DFT results

Compound	Space group	Case	Theory	Result	measured
PbVO3	P4mm	spins ferromagnetic	PBE+D3(BJ)	cell length a 3.787 angstrom; c lattice constant 4.778 angstrom; density 7.417 g cm⁻³; average distance from each atom to its closest neighbor 1.943 angstrom	PbVO3 (layered tetragonal perovskite, P4mm): a = 3.8, c = 4.67 Å (powder, diffraction)
Al$_{4}$As$_{5}$Ga	Cm	-	r²SCAN	cell length a 13.31 angstrom; unit cell dimension b 4.016 angstrom; c lattice constant 9.828 angstrom; density 4.014 g cm⁻³; average distance from each atom to its closest neighbor 2.456 angstrom; ∠(a, c) of the conventional cell 119.5 degrees	-
CrB-type calcium monosilicide	-	at 6 GPa	GGA-PBEsol	cell length a 4.329 angstrom; unit cell dimension b 10.34 angstrom; c lattice constant 3.774 angstrom; density 2.680 g cm⁻³; average distance from each atom to its closest neighbor 2.672 angstrom; shortest center-to-vertex distance in the Si coordination polyhedron 2.382 angstrom	CaSi (Cmcm): a = 4.59, b = 10.795, c = 3.91 Å (diffraction, on the paper's own axes); CaSi (orthorhombic, Cmcm) at ambient pressure: density = 2.39 g/cm³ (298 K)
Al$_{3}$RuTi$_{2}$	I-4m2	-	GGA-PBEsol	cell length a 4.024 angstrom; c lattice constant 22.66 angstrom; density 5.026 g cm⁻³; average distance from each atom to its closest neighbor 2.665 angstrom; shortest center-to-vertex distance in the Al coordination polyhedron 2.581 angstrom; distance from aluminum to the furthest atom in its first coordination sphere 2.916 angstrom	-
BiF$_{6}$Tl$_{3}$	Fm-3m	at 1 GPa	GGA-PBE	cell length a 9.711 angstrom; density 6.789 g cm⁻³; average distance from each atom to its closest neighbor 2.528 angstrom; shortest center-to-vertex distance in the Bi coordination polyhedron 2.258 angstrom; distance from bismuth to the furthest atom in its first coordination sphere 2.258 angstrom; volume change -3.158 %	-
AgCr$_{11}$O$_{17}$	R3m	-	PBE+U	cell length a 5.969 angstrom; c lattice constant 35.85 angstrom	-
La2TiGaO6	P4/mmm	-	GGA-PBEsol	cell length a 3.884 angstrom; c lattice constant 7.814 angstrom; density 6.922 g cm⁻³; average distance from each atom to its closest neighbor 2.097 angstrom	-
CaMg$_{2}$Sb$_{2}$	P-3m1	under uniaxial strain of -0.5% in the [11-20] direction	GGA-PBE	cell length a 4.688 angstrom; c lattice constant 7.591 angstrom; density 3.830 g cm⁻³; average distance from each atom to its closest neighbor 2.946 angstrom; shortest center-to-vertex distance in the Ca coordination polyhedron 3.273 angstrom; distance from calcium to the furthest atom in its first coordination sphere 3.283 angstrom	unstrained CaMg2Sb2 (Al2CaSi2 type, P-3m1): density = 3.95 g/cm³ (direct density measurement); unstrained CaMg2Sb2 (CaAl2Si2 type, trigonal, P-3m1): a = 4.66, c = 7.58 Å (literature diffraction)
GdFePt	Imma	-1.2% biaxial strain in the (001) plane	GGA-PBE	cell length a 5.026 angstrom; unit cell dimension b 5.504 angstrom; c lattice constant 7.678 angstrom; density 12.76 g cm⁻³; average distance from each atom to its closest neighbor 2.733 angstrom; shortest center-to-vertex distance in the Gd coordination polyhedron 3.012 angstrom	-
TiSnNbS6	P3m1	+2% uniaxial strain along [11-20]	PBE+D3(BJ)	cell length a 3.465 angstrom; c lattice constant 16.99 angstrom; density 4.198 g cm⁻³; average distance from each atom to its closest neighbor 2.480 angstrom; shortest center-to-vertex distance in the Sn coordination polyhedron 2.523 angstrom; distance from tin to the furthest atom in its first coordination sphere 2.542 angstrom	-
Hf2ZrSe4Te2	P3m1	-1% biaxial strain in the (0001) plane	r2SCAN+D3(BJ)	cell length a 3.777 angstrom; c lattice constant 19.29 angstrom; density 7.100 g cm⁻³; average distance from each atom to its closest neighbor 2.735 angstrom; shortest center-to-vertex distance in the Te coordination polyhedron 2.846 angstrom; distance from tellurium to the furthest atom in its first coordination sphere 2.848 angstrom	-
C$_{4}$MoSi$_{2}$W	P3m1	(0001) plane strained biaxially by +0.5%	GGA-PBEsol	cell length a 3.107 angstrom; c lattice constant 10.98 angstrom; density 6.945 g cm⁻³; average distance from each atom to its closest neighbor 1.921 angstrom; shortest center-to-vertex distance in the W coordination polyhedron 2.008 angstrom; distance from tungsten to the furthest atom in its first coordination sphere 2.098 angstrom	-
AlGa$_{2}$N$_{3}$	Cc	under uniaxial strain of -1.5% in the [100] direction	GGA-PBEsol	cell length a 5.376 angstrom; unit cell dimension b 9.507 angstrom; c lattice constant 5.441 angstrom; density 5.254 g cm⁻³; average distance from each atom to its closest neighbor 1.903 angstrom; shortest center-to-vertex distance in the Ga coordination polyhedron 1.936 angstrom	-
AsB$_{2}$N	P-6m2	-	rev-vdW-DF2	cell length a 3.044 angstrom; density 3.408 g cm⁻³; average distance from each atom to its closest neighbor 1.757 angstrom	-
AlInN$_{8}$Sc$_{6}$	Pmmm	under uniaxial strain of +1.5% in the [100] direction	GGA-PBE	cell length a 3.231 angstrom; unit cell dimension b 6.336 angstrom; c lattice constant 8.986 angstrom; density 4.726 g cm⁻³; average distance from each atom to its closest neighbor 2.191 angstrom; shortest center-to-vertex distance in the Al coordination polyhedron 2.159 angstrom	-
klockmannite cupric selenide	-	under uniaxial strain of +0.8% in the [0001] direction	GGA-PBEsol	cell length a 3.964 angstrom; c lattice constant 17.34 angstrom; density 6.017 g cm⁻³; average distance from each atom to its closest neighbor 2.353 angstrom; shortest center-to-vertex distance in the Cu coordination polyhedron 2.289 angstrom; distance from copper to the furthest atom in its first coordination sphere 2.456 angstrom	unstrained CuSe (P63/mmc): density = 5.99 g/cm³ (298 K); unstrained CuSe (α, klockmannite, P63/mmc): a = 3.939, c = 17.25 Å (sub-cell, X-ray diffraction)
Cr$_{8}$Mg$_{3}$Tm$_{3}$	Immm	-	GGA-PBE	cell length a 3.907 angstrom; unit cell dimension b 9.754 angstrom; c lattice constant 13.64 angstrom	-
AgCdHf$_{2}$	P4mm	-	GGA-PBE	cell length a 3.200 angstrom; c lattice constant 8.159 angstrom; density 11.47 g cm⁻³; average distance from each atom to its closest neighbor 2.988 angstrom; shortest center-to-vertex distance in the Ag coordination polyhedron 2.942 angstrom; distance from silver to the furthest atom in its first coordination sphere 3.200 angstrom	-
Au$_{2}$PPbSb	Amm2	(001) plane strained biaxially by +3%	GGA-PBE	cell length a 12.46 angstrom; unit cell dimension b 3.724 angstrom; c lattice constant 11.93 angstrom; density 9.050 g cm⁻³; average distance from each atom to its closest neighbor 2.544 angstrom; shortest center-to-vertex distance in the Sb coordination polyhedron 2.566 angstrom	-
W3TeO12	Cm	at 5 GPa	r²SCAN	cell length a 10.63 angstrom; unit cell dimension b 10.63 angstrom; c lattice constant 3.809 angstrom; density 6.726 g cm⁻³; average distance from each atom to its closest neighbor 1.824 angstrom; mean Te-site bond distance (CN = 6) 1.885 angstrom	-
Ba$_{5}$In$_{4}$S$_{7}$Te$_{4}$	Imm2	(001) plane strained biaxially by +2%	GGA-PBEsol	cell length a 4.445 angstrom; unit cell dimension b 39.48 angstrom; c lattice constant 7.177 angstrom; density 4.960 g cm⁻³; average distance from each atom to its closest neighbor 2.708 angstrom; shortest center-to-vertex distance in the In coordination polyhedron 2.434 angstrom	Ba5In4S7Te4 (Imm2): a = 4.376, b = 39.11, c = 7.345 Å (293 K, diffraction, on the paper's own axes)
Ti2CrN3	C2/m	-	GGA-PBEsol	cell length a 5.109 angstrom; unit cell dimension b 8.850 angstrom; c lattice constant 5.045 angstrom; density 5.870 g cm⁻³; average distance from each atom to its closest neighbor 2.060 angstrom; ∠(a, c) of the conventional cell 109.7 degrees	-
lithium manganese dioxide (LiMnO$_{2}$)	Fddd	(001) plane strained biaxially by -1.5%	GGA-PBEsol	cell length a 7.777 angstrom; unit cell dimension b 7.837 angstrom; c lattice constant 9.364 angstrom; density 4.370 g cm⁻³; average distance from each atom to its closest neighbor 1.916 angstrom; shortest center-to-vertex distance in the O coordination polyhedron 1.887 angstrom	unstrained LiMnO2 (orthorhombic, Pmmn): density = 4.2 g/cm³
CuLuSn	P6$_{3}$mc	-	r²SCAN	cell length a 4.464 angstrom; c lattice constant 7.125 angstrom; density 9.649 g cm⁻³; average distance from each atom to its closest neighbor 2.731 angstrom; shortest center-to-vertex distance in the Sn coordination polyhedron 2.675 angstrom; distance from tin to the furthest atom in its first coordination sphere 3.210 angstrom	a = 4.464, c = 7.09 Å (powder and single-crystal XRD)
hafnium(IV) chloride (HfCl$_{4}$)	P2/c	under uniaxial strain of -1% in the [100] direction	PBE+D3(BJ)	cell length a 6.243 angstrom; unit cell dimension b 7.412 angstrom; c lattice constant 6.168 angstrom; density 3.916 g cm⁻³; average distance from each atom to its closest neighbor 2.375 angstrom; shortest center-to-vertex distance in the Cl coordination polyhedron 2.308 angstrom	HfCl4 (P2/c): a = 6.327, b = 7.377, c = 6.2 Å (diffraction, on the paper's own axes); unstrained HfCl4 (P2/c): density = 3.9 g/cm³
Na5CoSO2	P4/mmm	-1.5% biaxial strain in the (001) plane	GGA-PBE	cell length a 4.560 angstrom; c lattice constant 8.085 angstrom; density 2.350 g cm⁻³; average distance from each atom to its closest neighbor 2.197 angstrom; shortest center-to-vertex distance in the Na coordination polyhedron 2.291 angstrom; distance from sodium to the furthest atom in its first coordination sphere 2.296 angstrom	unstrained Na5CoSO2 (P4/mmm): a = 4.598, c = 8.056 Å (diffraction)
Mg2MnGa3	Cmcm	-	GGA-PBE	cell length a 5.458 angstrom; unit cell dimension b 8.588 angstrom; c lattice constant 8.646 angstrom	a = 5.432 Å (single crystal, single-crystal X-ray diffraction, on the paper's own axes)
Co$_{3}$Mo$_{3}$Ta$_{2}$	Amm2	at 3 GPa	GGA-PBE	cell length a 4.362 angstrom; unit cell dimension b 5.192 angstrom; c lattice constant 10.11 angstrom; density 11.99 g cm⁻³; average distance from each atom to its closest neighbor 2.571 angstrom; shortest center-to-vertex distance in the Ta coordination polyhedron 2.566 angstrom	-
Ir$_{3}$Ti$_{2}$V	P3m1	at 6 GPa	DFT-LDA	cell length a 2.722 angstrom; c lattice constant 12.82 angstrom; density 14.60 g cm⁻³; average distance from each atom to its closest neighbor 2.606 angstrom; mean Ir-site bond distance (CN = 12) 2.697 angstrom	-
B2 MnV	-	-	GGA-PBEsol	cell length a 2.837 angstrom; density 7.698 g cm⁻³; average distance from each atom to its closest neighbor 2.457 angstrom	a = 2.904 Å (powder, X-ray Debye-Scherrer)
Se$_{5}$TaV	Pm	at 1 GPa	GGA-PBEsol	cell length a 6.747 angstrom; unit cell dimension b 3.777 angstrom; c lattice constant 7.525 angstrom; density 5.744 g cm⁻³; average distance from each atom to its closest neighbor 2.393 angstrom; shortest center-to-vertex distance in the Se coordination polyhedron 2.336 angstrom	-
ordered InGa₀.₅Al₀.₅O₃	P6̄m2	-	GGA-PBE	cell length a 3.324 angstrom; c lattice constant 12.10 angstrom; density 6.054 g cm⁻³; average distance from each atom to its closest neighbor 1.984 angstrom	-